Computed values

[r²SCAN+rVV10] NaPaI4 in C2/m: average Na Bader charge = 0.86 e, average Pa Bader charge = 1.83 e, average I Bader charge = -0.67 e
[r²SCAN] Pt9RhY2 in P4/mmm, no. 123: m(Rh) = 1.12 μ_B
[r²SCAN] MgPdZn in Imma: density of states at the Fermi level = 0.32 per eV per atom
[HSE] HfMnTe4 in P2/m, no. 10: calculated band gap E_g = 0.0 eV
[r²SCAN] In21Pd10Pr4 in C2/m, no. 12: heat of formation = -0.6 eV atom⁻¹
[HSE] hexagonal LaCl3: calculated minimum vertical gap between the valence and conduction bands = 5.77 eV, calculated band-gap energy (incl. SOC) = 5.70 eV; vs experiment: band gap = 7.0 eV
[r²SCAN+U] MgFe4P4O16 in Pm, no. 6: heat of formation = -2.3 eV atom⁻¹
[r²SCAN] WHoO4Br in P-1, no. 2: electron effective mass m_n* (density of states) = 1.6 m0, effective density of states for electrons at T = 300 K = 5.3e+19 per cm³, CB1–CB2 separation = 0.14 eV, hole mass = 1.2 m0, m*_DOS,h = 5.8 m0, effective density of states in the valence band at 300 K = 3.5e+20 per cm³
[r²SCAN+rVV10] orthorhombic inverse perovskite Sr3SiO: Sr–O nearest-neighbor distance = 2.54 Å, Sr–Si nearest-neighbor distance = 3.19 Å
[r²SCAN+rVV10] K4AsH in C2/c: E_hull = 65 meV per atom, cohesive energy = 1.87 eV atom⁻¹, mass per unit volume = 1.78 g/cm³
[r²SCAN+rVV10] Ca2Sr3P3 in P6_3/mcm, no. 193: electron population outside the atomic regions per formula unit = 0.39
[HSE] Ni3PaB4O12 in C2, no. 5: largest magnitude of the magnetisation integrated over one Ni-centred atomic sphere = 1.67 μ_B, largest magnitude of the magnetisation integrated over one O-centred atomic sphere = 0.14 μ_B
[r²SCAN] MoSr3N4 in Pmn2_1, no. 31: band gap pressure coefficient = 31.6 meV/GPa, calculated dE_g/d ln V = -2.32 eV, inverse volume compressibility = 73.3 GPa
[r²SCAN] PtCo4V in P6/mmm, no. 191 (remark: metallic, and in good metals electrons carry most of the heat): Pugh ratio (K/G) = 2.08, longitudinal speed of sound = 5.42 km s⁻¹, transverse sound velocity = 2.93 km s⁻¹, average sound speed v_avg = 3.27 km s⁻¹, Debye temperature θ_D = 425 K, κ_L,min = 1.2 W/(m·K)
[r²SCAN] type-I clathrate Ge19P4Br4: stiffness coefficient c11 = 148 GPa, stiffness coefficient c12 = 39.9 GPa, stiffness coefficient c44 = 61.3 GPa
[r²SCAN] TiInCoSe3 in P2_1/m, no. 11: E_hull = 94 meV per atom, cohesive energy = 4.02 eV atom⁻¹, mass per unit volume = 5.54 g/cm³